Q: What does DFT (r2SCAN) give for WMoTe4 [Pm, monoclinic] (remark: doubtful: it includes the strain energy of another functional's geometry)?
A: The formation energy from the elements is -0.17 eV atom⁻¹.

In the lab, Co (Fm-3m) shows a volume of 11.17 Å³/atom (diffraction).
Task: estimate the LAK result for fcc Co.
Answer: volume 11.6 Å3/atom

Q: What does non-SCC DFTB (tight binding) give for SiO2 [P6_322, hexagonal] (+1.2% biaxial strain in the (0001) plane)?
A: The energy difference ΔE with respect to the unstrained lattice is 0.812 meV/atom and the mean in-plane stress (negative in compression) is 0.736 GPa.

Q: What does rev-vdW-DF2 give for TaWS4 [P-6m2, hexagonal] (+1.5% biaxial strain in the (0001) plane)?
A: The volume is 19.2 Å3/atom.

Task: estimate the DFT (LDA) result for MgCdZn2O4 [Amm2, orthorhombic] (+1.5% uniaxial strain along [010]).
Answer: electron effective mass 0.17 m_e

Task: estimate the r2SCAN+rVV10 result for LuAl3C3 [P6_3/mmc, hexagonal] (on the lattice of ScAl3C3).
Answer: computed lowest direct band-gap energy E_dir 1.565 eV

Q: What does PET-OMAD-S (machine-learned potential) give for BaSrHf2O6 [Fm-3m, cubic] (-3% biaxial strain in the (001) plane)?
A: The energy difference ΔE with respect to the unstrained lattice is 33.42 meV/atom and the mean in-plane stress (negative in compression) is -13.62 GPa.

Task: estimate the WC result for Hf3TiO8 [P-4m2, tetragonal] (remark: doubtful: it includes the strain energy of another functional's geometry).
Answer: formation energy from the elements -3.48 eV atom⁻¹

Task: estimate the MEAM (force field) result for α′-FeCo.
Answer: G_VRH 83.08 GPa, Hill-averaged Young's modulus 220.8 GPa, single-crystal elastic constant C11 254.4 GPa, single-crystal elastic constant C12 195.7 GPa, single-crystal elastic constant C44 161.3 GPa and ν (Hill average) 0.329

Q: What does GLLB-SC give for 2H-SnS2 [P-3m1] (+0.8% biaxial strain in the (0001) plane)?
A: The electron effective mass is 0.42 m_e.

Q: What does DFT-PBEsol give for AgCu2Al3O6 [C2/m, monoclinic]?
A: The shortest Al–neighbor distance in the first coordination shell is 1.865 Å and the maximum first-shell bond length around aluminum is 1.949 Å.

Q: What does PBE+D3(BJ) give for RbCdBr3 [Pm-3m, cubic]?
A: The G_VRH is 12.33 GPa, the Hill-averaged Young's modulus is 32.27 GPa, the single-crystal elastic constant C11 is 52.32 GPa, the single-crystal elastic constant C12 is 16.02 GPa and the single-crystal elastic constant C44 is 9.47 GPa.

Task: estimate the PET-OMAD-S (machine-learned potential) result for Zn7HgSe6Te2 [Amm2, orthorhombic].
Answer: formation energy from the elements -0.53 eV atom⁻¹

Q: What does DFT-PBE give for Fe3BiO8 [R-3m, rhombohedral] (remark: doubtful)?
A: The density of states within about 0.4 eV of the Fermi energy is 0.640 states/eV per atom and the spin polarization ratio near the Fermi energy is -88.81 %.

In the lab, Ta (Im-3m) shows a bulk modulus of 194 GPa (bcc, ultrasonic).
Task: estimate the MACE-MPA-0 (machine-learned potential) result for Ta [Im-3m, cubic].
Answer: B0 203 GPa

Q: What does DFT-PBEsol give for Mn3Fe3Ga2 [Amm2, orthorhombic] (+3% biaxial strain in the (010) plane)?
A: The density of states within about 0.2 eV of the Fermi energy is 1.056 states/eV per atom, the spin polarization ratio near the Fermi energy is 26.69 %, the largest on-site spin moment is 1.918 Bohr magnetons, the energy difference ΔE with respect to the unstrained lattice is 21.10 meV/atom and the mean in-plane stress (negative in compression) is 9.705 GPa.

Task: estimate the SCAN result for Ca2HgH6 [I4/mmm, tetragonal].
Answer: density of states within about 0.2 eV of the Fermi energy 0.067 states/eV per atom

Q: What does DFT-PBEsol give for a nanosheet of Li3ScGa2S6?
A: The computed band gap Eg is 2.40 eV.

Task: estimate the DFT-PBEsol result for a nanosheet of BSb (+1% biaxial strain in its plane).
Answer: computed lowest direct band-gap energy E_dir 0.335 eV

Task: estimate the DFT-PBEsol result for Y2ScInN4 [C2/m, monoclinic].
Answer: minimum optical phonon frequency ω_min at the Γ point (imaginary modes negative) 109.8 cm^-1 and orientationally averaged electronic relative permittivity εr,∞ 9.499

Q: What does HSE06@PBE give for PbMgSeTe [P3m1, trigonal]?
A: The computed band gap Eg is 1.29 eV.

Q: What does DFT-PBEsol give for Ge6SeTe5 [Cm] (remark: doubtful)?
A: The harmonic mean of the directional hole effective masses is 0.132 m_e.

Task: estimate the DFT-PBE result for SnSi3C2Ge2 [Pm, monoclinic].
Answer: density of states within about 0.2 eV of the Fermi energy 0.052 states/eV per atom

Task: estimate the DFT-PBE result for W3Al [Pm-3n, cubic] (remark: doubtful: it includes the strain energy of another functional's geometry).
Answer: formation energy from the elements -0.06 eV atom⁻¹